Calculated properties

## ZrScRh10 [C2/m]
PBEsol results
density of states within about 0.4 eV of the Fermi energy: 1.124 states/eV per atom

## Li$_4$HfPtO$_6$ [#5]
WC results
calculated E$_g$: 2.3 eV

## SnVGe2 [Pmc21]
PBEsol+SOC results
calculated E$_g$: 0.0 eV

## Nb3VO10 [Pm]
OFR2 results
remark: doubtful: it includes the strain energy of another functional's geometry
formation enthalpy: -2.6 eV per atom

## Al₂SSeTe [Cm, No. 8]
PBEsol results
remark: without LO-TO splitting
highest Γ-point phonon frequency: 408 cm-1

## Ga3Al3P4Bi2 [Pmm2]
r²SCAN results
V/N: 24 Å3/atom

## Heusler Co2MnGa [Fm-3m], +4.5% uniaxial strain along [111]
WC results
density of states within about 0.2 eV of the Fermi energy: 0.618 states/eV per atom
average Fermi velocity: 1.893 10⁵ m/s
spin polarization ratio near the Fermi energy: 67.99 %
largest local spin magnetic moment μ$_{spin}$: 2.688 μB
experiment: unstrained Co2MnGa (L21, Fm-3m): ordered moment = 3 μB (for Mn)

## AgLiHgSiSe$_4$ [#82]
HSE06 results
V/N: 25 Å3/atom

## Hf$_2$S$_3$Se [#6]
vdW-DF-cx results
V/N: 23 Å3/atom

## HfZr$_2$Rh$_6$Ga$_3$ [#71]
PET-MAD-S 1.6 (machine-learned potential) results
bulk modulus B$_0$: 181 GPa

## Ba3SrAsSbBr2 [Pm]
HSE06 results
formation enthalpy: -1.8 eV per atom

## Ge$_4$MgSSe$_4$ [#160]
MACE-MPA-0 (machine-learned potential) results
wavenumber of the lowest-lying optical phonon at the Brillouin zone centre (negative if imaginary): 40.58 cm-1

## PbZn3O4 [P-4m2]
vdW-DF2 results
remark: doubtful: the cell is unstable against strain in DFT
elastic stiffness constant C$_{11}$: 154.3 GPa
elastic stiffness constant C$_{12}$: 51.07 GPa
elastic stiffness constant C$_{13}$: 85.10 GPa
elastic stiffness constant C$_{33}$: 117.2 GPa
elastic stiffness constant C$_{44}$: -124.5 GPa

## Ag$_2$HgGeTe$_4$ [#121]
r²SCAN results
remark: doubtful: two programs disagree under PBEsol
c-axis component of the lattice thermal conductivity tensor at room temperature: 0.786 W/(m·K)

## CsRbIn2I6 [Cm]
HSE06 results
calculated min. direct gap: 3.113 eV

## Ag2Zn [I4/mmm], +2.4% biaxial strain in the (100) plane
HSE12s results
remark: without LO-TO splitting
highest Γ-point phonon frequency: 151 cm-1

## monoclinic wolframite-type copper tungstate, +3% biaxial strain in the (010) plane
PBEsol results
remark: not the ground state
largest local spin magnetic moment μ$_{spin}$: 0.603 μB
experiment: unstrained CuWO4 (triclinic cuproscheelite, P-1): ordered moment = 0.67 μB (for Cu)

## SrPdSn$_2$Si [#107]
PET-OMat-S (machine-learned potential) results
formation enthalpy: -0.5 eV per atom

## ferric oxide [#167]
PBEsol results
remark: without LO-TO splitting
highest Γ-point phonon frequency: 630 cm-1
experiment: highest zone-centre phonon = 610 cm⁻¹ (corundum-type alpha, powder, Raman spectroscopy)

## NiAs-type IrSn
PET-OMat-S (machine-learned potential) results
remark: without LO-TO splitting
highest Γ-point phonon frequency: 168 cm-1

## BePbSb$_2$ [#122]
PET-OMAD-S (machine-learned potential) results
elastic stiffness constant C$_{44}$: 28.13 GPa
max. Γ phonon freq. (computed cell): 494.1 cm-1
Poisson's ratio (Voigt–Reuss–Hill average): 0.303
longitudinal acoustic velocity (polycrystalline average): 3.340 km/s
polycrystalline shear wave velocity: 1.775 km/s
elastic Debye temperature θ$_D$: 193.2 K

## LaIn$_3$Cu$_4$O$_8$ [#166]
PBEsol results
V/N: 15 Å3/atom

## rhombohedral Al4C3 [R-3m], -0.75% biaxial strain in the (11-20) plane
HSE06 results
calculated E$_g$: 2.1 eV
experiment: unstrained Al4C3 (R-3m): band gap = 2.3 eV (single crystal, optical absorption)

## Hf3NbCN2 [I4mm]
MACE-MPA-0 (machine-learned potential) results
remark: without LO-TO splitting
highest Γ-point phonon frequency: 544 cm-1